| Formula | Symmetry | Theory | Static dielectric constant | measured |
|---|---|---|---|---|
| ErSeI | No. 59 | r2SCAN and r2SCAN+rVV10 | 10.1 | - |
| lithium strontium nitride Li4SrN2 | No. 141 | r2SCAN | 11.8 | - |
| lanthanum gallium oxide LaGaO3 | No. 74 | r2SCAN | 27.9 | LaGaO3 (Pnma): static permittivity = 25 (single crystal) |
| Y2Hf2O5S2 | No. 139 | r2SCAN | 15.3 | - |